First-principles data

At the PBEsol level, VPd3 (Pm-3m) (+3% uniaxial strain along [001]) shows a volume of 14.3 Å³/atom. Measurements on unstrained VPd3 (I4/mmm) find a volume of 14.34 Å³/atom (diffraction).

At the HSE06 level, Mg2SbAs3 (Cmc21) shows a volume of 27.5 Å³/atom.